Calculations on the ScHf8Sn3B12 (0001) surface (P-3m1) with the study of adsorption in HSE06+D4 (starting from r²SCAN's structures) yield a ΔE_ads(CO) at the HSE06-D4 level of -0.92 eV.
Calculations on K4Nb12O19 (I4/mmm) with DFT-r2SCAN yield a magnetic moment per atom of 0.00 μB/atom.
Calculations on MgNiPdIn (F-43m) with DFT-r2SCAN yield an average volume per atom of 15.6 Å³/atom.
With r²SCAN+D4, we obtain for Sb2Se3 (P-3c1) an average volume per atom of 28.4 Å³/atom. Measurements on Sb2Se3 (Pnma) find a volume of 26.92 Å³/atom (diffraction).
Calculations on Pr3SbSe3 (I4_132) with r²SCAN+rVV10 yield a shear modulus of 25 GPa and a Young's modulus of elasticity of 63 GPa.
Calculations on LiIrGa2 (Fm-3m) with r²SCAN+rVV10 yield a formation enthalpy of -0.53 eV/atom.
Calculations on La3Cu3Sb4 (I-43d) with DFT-HSE06 yield a calculated E_gap of 0.54 eV.
Calculations on CsAlO(TeO3) (Pna2_1) with DFT-HSE06 yield a calculated Eg (direct) of 4.92 eV and a calculated SOC-corrected band gap of 4.89 eV.
Calculations on the (010) surface of Zn3BeTe4 (Pmn21) with r²SCAN+rVV10 yield an E_surf of 0.43 J/m2.
With DFT-HSE06, we obtain for pyrochlore Gd2Hf2O7 a calculated Eg (direct) of 5.04 eV and a calculated SOC-corrected band gap of 4.97 eV.
With DFT-r2SCAN, we obtain for MnRh3GaSi (P3m1) a maximum local moment m_max of 3.90 μB, a saturation magnetization of 0.72 T, a magnitude of the spin polarization at the Fermi level of 42 % and a ferromagnetic stabilization energy relative to the lowest competing magnetic order of 23 meV per magnetic atom.
Calculations on Ca2Y2CuAu3Si4 (P-3m1) with DFT-r2SCAN yield a formation enthalpy of -0.76 eV/atom.
With r²SCAN+rVV10, we obtain for TlAlO2(OH)2 (Pc) a bulk elastic modulus of 98 GPa.
Calculations on Sr9Lu3ScGa2O18 (P-3c1) with DFT-r2SCAN yield a bulk elastic modulus of 113 GPa.
Calculations on the (301) surface of Mo3NiPt2 (P21/m) (no spin) with DFT-r2SCAN yield a work function φ of 4.72 eV.
With r²SCAN+rVV10, we obtain for Ca2SeS (R-3m) a formation enthalpy of -2.37 eV/atom.
Calculations on Ba2MgAu3 (Pmmn) with DFT-r2SCAN yield a bulk elastic modulus of 42 GPa.
Calculations on Ir2TlAs2 (I4/mmm) with DFT-r2SCAN yield a shear modulus of 31 GPa and a Young's modulus of elasticity of 81 GPa.
With the study of doping limits (r²SCAN+rVV10, against HSE06's band edges), we obtain for Ga3AsS3 (Cc) a p-type Fermi level limit above Ev of 0.66 eV, an n-type doping limit below the conduction band minimum of 0.70 eV and a lower of the n-type and p-type doping limits of 0.66 eV.
Calculations on Sc4TeS5 (C2) with r²SCANh yield a magnetic moment per atom of 0.00 μB/atom.
Calculations on (NH4)2Cd(NH3)2(C2O4)Cl2 (P-1) with r²SCAN+rVV10 yield a formation enthalpy of -0.75 eV/atom.
With DFT-r2SCAN, we obtain for the CdGa15As15Po (100) surface (Cm) an E_surf of 0.53 J/m2.
Calculations on chalcopyrite AgAlS2 with DFT-r2SCAN yield a ρ_calc of 3.90 g/cc, an energy relative to competing phases of -80 meV per atom and a cohesive energy (E_coh) of 4.00 eV/atom. As measured, AgAlS2 (I-42d) has a density of 3.94 g/cm³ (chalcopyrite).
With DFT-r2SCAN, we obtain for NaSc3In2Se6 (Cmcm) a formation enthalpy of -1.50 eV/atom.
With DFT-r2SCAN, we obtain for LuPd7 (Fm-3m) a ρ_calc of 12.15 g/cc, an energy relative to competing phases of 6 meV per atom, a cohesive energy (E_coh) of 4.59 eV/atom and a DOS at the Fermi level of 0.91 per eV per atom.
With DFT-r2SCAN, we obtain for Rb2Ba3Mo3Re2O20 (I-4) an average volume per atom of 17.8 Å³/atom.
With DFT-HSE06, we obtain for MgGa3SnP5 (C222_1) a calculated E_gap of 2.03 eV.
With r²SCAN+rVV10, we obtain for TlZr2AsSe2 (R3m) a ρ_calc of 7.24 g/cc, an energy relative to competing phases of 4 meV per atom, a cohesive energy (E_coh) of 5.05 eV/atom and a DOS at the Fermi level of 0.29 per eV per atom.
Calculations on the GaAl3As4 (331) surface (P-43m) with DFT-r2SCAN (remark: may be polar) yield an E_surf of 1.04 J/m2.
With DFT-HSE06, we obtain for K2SrSnO4 (I-4) a calculated E_gap of 4.10 eV.
With DFT-r2SCAN, we obtain for the (10-10) surface of Hf2WC3 (P63/mmc) an E_surf of 2.74 J/m2.
Calculations on the (110) surface of B2 MgTl (Pm-3m) with DFT-r2SCAN yield an E_surf of 0.42 J/m2.